According to r²SCAN, cubic TaTc2As (space group Fm-3m) has a volume of 14.9 Å³/atom. As measured, HfF4 (C2/c) has a volume of 11.89 Å³/atom (diffraction). According to r²SCAN, HfF4 (space group P42/m) has a volume of 11.9 Å³/atom. According to r²SCAN, InB5O8(OH)2 (space group C2) has a volume of 8.0 Å³/atom. According to r²SCAN, K3NbWO7 (space group Cmc21) has a volume of 14.2 Å³/atom. According to r²SCAN, rhombohedral BaCuZn2 (space group R-3m) has a volume of 23.4 Å³/atom. As measured, Ba2N (R-3m) has a volume of 35.03 Å³/atom (293 K, diffraction). According to r²SCAN, rhombohedral dibarium nitride (space group R-3m) has a volume of 35.6 Å³/atom. At the HSE level, tetragonal Li2PdH2 (space group I4/mmm) shows a volume of 9.8 Å³/atom. At the r²SCAN level, orthorhombic BaNiIn2 (space group Cmcm) shows a volume of 26.8 Å³/atom. At the r²SCAN level, monoclinic AgAuBr2 (space group C2) shows a volume of 29.2 Å³/atom. According to r²SCAN, BaZrSe2 (space group P4/mmm) has a volume of 28.6 Å³/atom. At the r²SCAN level, orthorhombic CuSiB6 (space group Cmce) shows a volume of 8.9 Å³/atom. At the r²SCAN level, cubic AgTeS (space group P213) shows a volume of 24.1 Å³/atom. According to r²SCAN, monoclinic CsAcGeSe4 (space group P21) has a volume of 34.5 Å³/atom. At the r2SCAN+rVV10 level, monoclinic NiCr2S4 (space group C2/m) shows a volume of 15.9 Å³/atom. When CsNbO3 (P21/c) is measured, the volume is 18.67 Å³/atom (diffraction). According to r2SCAN+rVV10, orthorhombic cesium niobate (space group Amm2) has a volume of 16.9 Å³/atom. When Rb2CdSiO4 (C2221) is measured, the volume is 16.46 Å³/atom (diffraction). According to r²SCAN, monoclinic Rb2CdSiO4 (space group P21) has a volume of 16.9 Å³/atom. In the lab, La2MoO6 (I-42m) shows a volume of 14.85 Å³/atom (diffraction). At the r2SCAN+D4 level, La2MoO6 (space group I-42m) shows a volume of 16.4 Å³/atom. At the GGA-PBE level, CsSn2Ta3O10 (space group Amm2) shows a volume of 15.7 Å³/atom. At the r2SCAN+rVV10 level, monoclinic Rb3(NO2)I2 (space group C2) shows a volume of 34.4 Å³/atom. According to HSE, hexagonal Ca5P3H (space group P63/mcm) has a volume of 21.5 Å³/atom. According to r2SCAN+rVV10, tetragonal PrSbTe (space group P4/nmm) has a volume of 30.2 Å³/atom. According to r²SCAN, tetragonal ZrCo2B2 (space group I4/mmm) has a volume of 10.2 Å³/atom. According to r2SCAN+rVV10, Cs2HfO3 (space group Cmcm) has a volume of 25.1 Å³/atom. In experiments on Li2Pt (P6/mmm), the volume is 13.52 Å³/atom (diffraction). According to r²SCAN, trigonal Li2Pt (space group P-3m1) has a volume of 13.3 Å³/atom. According to r²SCAN, tetragonal BaMg2Al2 (space group I4/mmm) has a volume of 27.5 Å³/atom. At the r2SCAN+rVV10 level, TaNbO2Cl4 (space group Cm) shows a volume of 19.9 Å³/atom. Measurements on SbOF (Pnma) find a volume of 16.62 Å³/atom (diffraction). According to PBE+D3, monoclinic antimony(III) oxyfluoride (space group P21/c) has a volume of 16.5 Å³/atom. According to r²SCAN, LuO(OH) (space group P21/m) has a volume of 10.3 Å³/atom. At the r2SCAN+rVV10 level, tetragonal Rb2SeI2Cl4 (space group I4/m) shows a volume of 32.0 Å³/atom. According to r²SCAN, rhombohedral Y3Pd2 (space group R-3) has a volume of 24.5 Å³/atom. According to r2SCAN+rVV10, CsNbSe3 (space group Cmc21) has a volume of 30.2 Å³/atom. According to r2SCAN+rVV10, monoclinic HfSiTe4 (space group P21/m) has a volume of 31.4 Å³/atom.